Calculated properties

We ran HISS on orthorhombic Sc<sub>4</sub>SbS<sub>3</sub> in Pmm2 and found that its computed energy band gap is 0.0 eV.

We ran DFT-PBEsol on tetragonal Al<sub>5</sub>IrFe<sub>4</sub> in P4/mmm (+0.8% equibiaxial strain in (001)) and found that its electronic DOS in a window of about ±0.2 eV centered on the Fermi energy is 0.898 states/eV per atom, its spin polarisation of the electronic states near the Fermi level is -69.16 %, its largest single-site spin moment (m<sub>max</sub>) is 0.777 Bohr magnetons, its elastic strain energy is 1.526 meV/atom and its mean in-plane stress σ<sub>∥</sub> (positive = tensile) is 2.487 GPa.

We ran M06-2X on monoclinic B<sub>4</sub>SbAsP<sub>2</sub> in Pm (+1.5% shear, axes [010] and [001]) and found that its computed minimum vertical band gap is 3.468 eV.

When triclinic C<sub>22</sub>H<sub>10</sub>Cl<sub>4</sub>N<sub>2</sub> in P-1 is calculated with DFT (LDA) (remark: doubtful), the harmonic average of the effective mass of holes over crystal directions is 3.673 m_0.

We ran DFT-HSE06 on lonsdaleite Si (+2.25% shear, axes [11-20] and [0001]) (remark: doubtful) and found that its m<sub>e</sub>* is 0.27 m_0. When unstrained Si (phase not stated) is measured, the electron mass is 0.19 m_e (light electrons (smaller of two masses)).

We ran DFT-r2SCAN on tetragonal SnAlSc<sub>6</sub> in P4/mmm (+4.5% shear, axes [001] and [100]) and found that its mean NN distance is 3.068 Å, its shortest Al–neighbor distance in the first coordination shell is 3.047 Å and its longest center-to-vertex distance in the Al coordination polyhedron is 3.186 Å.

We ran PBEsol+D3 on monoclinic SbAlI<sub>6</sub> in C2/m and found that its computed minimum vertical band gap is 2.176 eV.

When bcc W (under uniaxial strain of -1.5% in the [110] direction, other dimensions fixed) is calculated with DFT-r2SCAN, the electronic DOS in a window of about ±0.2 eV centered on the Fermi energy is 0.391 states/eV per atom, the mean Fermi speed is 8.536 10⁵ m/s, the elastic strain energy is 6.721 meV/atom and the uniaxial stress (+ tensile, − compressive) is -8.852 GPa.

We ran DFT-PBEsol on Hg2SiTe4 in I-42m and found that its lattice parameter a is 6.406 Å, its unit cell dimension c is 11.31 Å, its mass per unit volume is 6.727 g/cc and its mean NN distance is 2.614 Å.

We ran SevenNet-0 (machine-learned potential) on BaAuO2 in Cmmm (remark: without LO-TO splitting) and found that its ω<sub>max</sub>(Γ) is 526 cm⁻¹.

We ran r2SCAN+rVV10 on triclinic C<sub>30</sub>H<sub>12</sub>O<sub>4</sub> in P-1 (at a pressure of 8 GPa) and found that its computed minimum vertical band gap is 1.226 eV. Experimentally, C30H12O4 (P-1) has an optical gap of 2.2 eV (film, UV-vis absorption onset).

When alpha-NbO<sub>2</sub> (biaxially strained by +1% in the (001) plane, cell otherwise fixed) is calculated with DFT-PBEsol (remark: without LO-TO splitting), the ω<sub>max</sub>(Γ) is 724 cm⁻¹.

We ran DFT-HSE06 on rhombohedral Al<sub>5</sub>In<sub>2</sub>As<sub>4</sub>P<sub>3</sub> in R3m (at a pressure of 0.5 GPa) and found that its lattice parameter a is 4.024 Å, its unit cell dimension c is 69.23 Å, its mass per unit volume is 3.885 g/cc, its mean NN distance is 2.446 Å, its shortest Al–neighbor distance in the first coordination shell is 2.368 Å and its longest center-to-vertex distance in the Al coordination polyhedron is 2.462 Å.

We ran r2SCAN0 on monoclinic Al<sub>3</sub>Ga<sub>2</sub>P<sub>5</sub> in Cm and found that its strong optical absorption onset E<sub>onset</sub> at 10 μm⁻¹ is 4.691 eV, its optical reflectance for 589 nm light is 21.75 %, its RI at 589 nm is 2.748, its extinction coefficient k at 589 nm is 0.000, its RI at 193 nm is 3.409 and its extinction coefficient k at 193 nm is 3.539.

When tetragonal RuMnTa<sub>2</sub> in P4/mmm is calculated with SOGGA, the magnetization M is 0.0 Bohr magnetons per atom.

When tetragonal Al<sub>3</sub>CoMn<sub>2</sub> in P4/mmm (-3% equibiaxial strain in (001)) is calculated with rSCAN, the electronic DOS in a window of about ±0.2 eV centered on the Fermi energy is 0.362 states/eV per atom, the spin polarisation of the electronic states near the Fermi level is -22.44 % and the largest single-site spin moment (m<sub>max</sub>) is 2.602 Bohr magnetons.

We ran DFT (LDA) on cubic SnAg<sub>4</sub>Sr in F-43m (remark: doubtful: it includes the strain energy of another functional's geometry) and found that its E<sub>form</sub> is -0.3 eV atom⁻¹.

We ran GFN1-xTB (tight binding) on GaAl3P3Sb in R3m and found that its average volume per atom is 22 Å^3/atom.

We ran DFT-r2SCAN on MoCo3Si4 in R3 (-3% biaxial strain in the (10-10) plane) (remark: doubtful) and found that its elastic strain energy is 27.47 meV/atom.

We ran DFT-r2SCAN on monoclinic Cu<sub>4</sub>AgNi<sub>5</sub>Sb<sub>2</sub> in Cm and found that its electronic DOS in a window of about ±0.4 eV centered on the Fermi energy is 0.513 states/eV per atom.

When triclinic C<sub>6</sub>H<sub>5</sub>BrN<sub>2</sub> in P-1 is calculated with DFT (LDA) (remark: doubtful), the harmonic average of the effective mass of holes over crystal directions is 3.711 m_0.

When orthorhombic AlCuSSe in I2<sub>1</sub>2<sub>1</sub>2<sub>1</sub> is calculated with DFT-r2SCAN, the average volume per atom is 20 Å^3/atom.

We ran DFT-r2SCAN on orthorhombic Bi<sub>2</sub>TeO<sub>6</sub> in Aea2 and found that its lattice parameter a is 5.385 Å, its lattice parameter b is 16.70 Å, its unit cell dimension c is 5.395 Å, its mass per unit volume is 8.785 g/cc, its mean NN distance is 2.046 Å and its shortest O–neighbor distance in the first coordination shell is 1.870 Å.

We ran rev-vdW-DF2 on HfSn2S2Se4 in P3m1 and found that its m<sub>e</sub>* is 0.42 m_0.